Simulation summary

mTASK run on ScNbRuIn [P4mm, No. 99], uniaxial strain ε = +1.6% along [100] finished: calculated Eg = 0.00 eV
HSE12 run on YRu4Si6 [I-42m, No. 121], uniaxial strain ε = -4.5% along [110] finished: calculated Eg = 0.00 eV
sX-LDA run on CuBiW2O8 [P1, No. 1] finished: calculated Eg = 2.38 eV [experiment: band gap 1.8 eV (powder, UV-visible absorption)]
DFT-LDA run on Ba2SiO4 [P2_1/m, No. 11], -3.6% (100) biaxial strain, out-of-plane dimension fixed finished: calculated Eg = 4.67 eV
WC run on La2Cu2Au3 [C2/m, No. 12], 3 GPa finished: calculated Eg = 0.00 eV
HSE run on Cd4Cu2S5O [C2/m], at 5 GPa finished: calculated Eg = 0.00 eV
r²SCAN0 run on Ba2Zn2Se3S [C2/m] finished: calculated Eg = 3.66 eV
HSE run on Ag4SiGeS6 [P1, No. 1], uniaxial strain ε = -2% along [100] finished: calculated Eg = 2.11 eV
r²SCAN+D3(BJ) run on TiV3Te8 [R-3m, No. 166], ↑↑ spin arrangement finished: calculated Eg = 0.00 eV
GW (G0W0@r²SCAN) run on Zn3S2Se [P6_3mc, No. 186], 2 GPa finished: calculated Eg = 3.18 eV
GGA-PBEsol run on FeCo7 [Fm-3m, No. 225], +2% (001) biaxial strain, out-of-plane dimension fixed finished: calculated Eg = 0.00 eV
r²SCAN run on TiNb4 [I4/m, No. 87] finished: calculated Eg = 0.00 eV
vdW-DF3-opt1 run on Ca3MgZn2N2Sb2 [Pm, No. 6] finished: calculated Eg = 0.00 eV
r²SCAN run on double perovskite Ba2YNbO6, +2.4% (001) biaxial strain, out-of-plane dimension fixed finished: calculated Eg = 3.35 eV [experiment: unstrained Ba2YNbO6 (Fm-3m): band gap 3.8 eV (powder, diffuse reflectance)]
MN15-L run on Ac2HfN2S2 [I4/mmm, No. 139], +3% strain along the [001] axis, no transverse cell relaxation finished: calculated Eg = 1.39 eV
GGA-PBEsol run on Y2ScAlO6 [R-3], -0.8% uniaxial strain along [0001] finished: calculated Eg = 4.29 eV
GGA-PBEsol run on NbIrSi [F-43m, No. 216] finished: calculated Eg = 0.40 eV
HSE run on CsKSnF6 [P312, No. 149], fixed CsTlSnF6 cell finished: calculated Eg = 7.65 eV
HSE run on AgInS2 [P-4m2] finished: calculated Eg = 1.32 eV [experiment: AgInS2 (phase not stated): band gap 1.9 eV]
GGA-PBEsol run on TaCo4Al3 [P4/mmm, No. 123] finished: calculated Eg = 0.00 eV
evGW@r²SCAN run on YScCu2Te4 [P2/m] finished: calculated Eg = 1.10 eV
HSE run on beta-cristobalite SiO2 [I-42d, No. 122], (100) plane strained biaxially by +2.4% finished: calculated Eg = 7.29 eV [experiment: unstrained SiO2 (α-quartz, P3121): band gap 8.9 eV]
PBEsol+DMFT run on Mo4GeC2As [P-6m2, No. 187], fixed Cr4GeC2As cell finished: calculated Eg = 0.00 eV
r²SCAN run on HfPt3Si4 [Pm, No. 6] finished: calculated Eg = 0.00 eV